DFT results

We ran r²SCAN+rVV10 on CoH2O2 (P-3m1) and found that its cell volume per atom is 7.6 Å³/atom.

When HfSi (Fm-3m) is calculated with DFT (LDA), the cell volume per atom is 18.1 Å³/atom. Experiment gives HfSi (Pnma) a volume of 16.97 Å³/atom (diffraction).

We ran DFT-r2SCAN on Cd3S2Te (P6_3mc) and found that its cell volume per atom is 28.4 Å³/atom.

We ran PET-MAD-S 1.6 (machine-learned potential) on KRbS (Pnma) and found that its cell volume per atom is 32.3 Å³/atom.